Al2Ga (P-3m1)
functional: WC
volume: 16.6 Å³/atom

In5P4As (R3m)
functional: PET-MAD-S 1.6 (machine-learned potential)
volume: 26.2 Å³/atom

ZrSiO4 (F-43m)
functional: r2SCAN meta-GGA
volume: 23.3 Å³/atom
lab value: ZrSiO4 (I41/amd): volume 10.99 Å³/atom (diffraction)

AlCuSe2 (Amm2)
functional: rev-vdW-DF2
volume: 20.4 Å³/atom
lab value: AlCuSe2 (I-42d): volume 21.54 Å³/atom (diffraction)

Cr2SbTe (P-6m2)
functional: r2SCAN meta-GGA
volume: 22.3 Å³/atom

Co3FeP4O16 (Pm)
functional: PBE+U
volume: 11.7 Å³/atom

NiTi2ZrSi4 (Pm)
functional: PET-OMat-S (machine-learned potential)
volume: 15.7 Å³/atom

GeSiO4 (C2/m), at 1.5 GPa
functional: MACE-MPA-0 (machine-learned potential)
volume: 8.8 Å³/atom

GaAlAsSb (P3m1), at 0.5 GPa
functional: GGA-PBE
volume: 26.6 Å³/atom

TaTi4C5 (I4/mmm), -0.8% biaxial strain in the (100) plane
functional: PET-MAD-S 1.6 (machine-learned potential)
volume: 10.3 Å³/atom

2H-SiGe
functional: DFT-LDA
volume: 21.1 Å³/atom

LuTaO4 (P-4m2), at 15 GPa
functional: GGA-PBE
volume: 10.7 Å³/atom
lab value: LuTaO4 (P2/c) at ambient pressure: volume 11.92 Å³/atom (diffraction)

SnGeTe2 (Cm)
functional: PET-OMat-S (machine-learned potential)
volume: 30.8 Å³/atom

AlTi6SiC4 (P-6m2)
functional: PET-OMat-S (machine-learned potential)
volume: 12.4 Å³/atom

PbSn2SeTe2 (P3m1)
functional: GGA-PBE
volume: 32.3 Å³/atom

Sc2Ge2Te5 (P-3m1), under biaxial strain of +1.5% in the (0001) plane
functional: rev-vdW-DF2
volume: 29.1 Å³/atom